Calculated properties

Experiment gives MoO3 (orthorhombic alpha-MoO3, Pnma) a smallest direct gap of 3.2 eV (nanostructure, diffuse reflectance spectroscopy). molybdenum trioxide in I23 was studied in HSE06, where its calculated least direct gap equals 2.79 eV.

Sc2CSb in R-3m was studied in r2SCAN, where its shear modulus equals 57 GPa and its Young's modulus equals 145 GPa.

LiCu<sub>4</sub>B<sub>10</sub>C<sub>10</sub>N<sub>10</sub>I<sub>5</sub> in P1 was studied in r2SCAN+rVV10, where its volume equals 14.0 Å³ per atom.

Within r2SCAN+U, Nb<sub>6</sub>V<sub>3</sub>O<sub>11</sub> in Cm is found to have a net magnetic moment of 0.00 μB per atom.

Within r2SCAN, BaLaNbVO<sub>6</sub> in C2/m is found to have a net magnetic moment of 0.00 μB per atom.

Within HSE06, LaWB<sub>4</sub> in Pbam is found to have a calculated least direct gap of 0.50 eV, a density of 8.85 g/cm³ and an energy above competing phases of 11 meV/atom.

Within r2SCAN+rVV10, LaBiTe in P4/nmm is found to have a volume of 32.5 Å³ per atom.

Nb<sub>6</sub>SnTe in Pm-3 (spin-orbit: if heavy) was studied in Eliashberg theory (on r2SCAN's linear response, with PBEsol's spin-orbit correction), where its superconducting temperature by isotropic Eliashberg theory equals 0.0 K, its superconducting temperature by anisotropic Eliashberg theory in r2SCAN, with any correction for spin-orbit coupling equals 0.0 K, its electron-phonon coupling λ equals 0.34, its logarithmic mean energy of the phonons that couple in r2SCAN, with any correction for spin-orbit coupling equals 19.4 meV, its Sommerfeld coefficient γ in r2SCAN, with any correction for spin-orbit coupling equals 7.59 mJ/(mol K²) and its product of λ and the phonons' mean square energy in r2SCAN, with any correction for spin-orbit coupling equals 154 meV².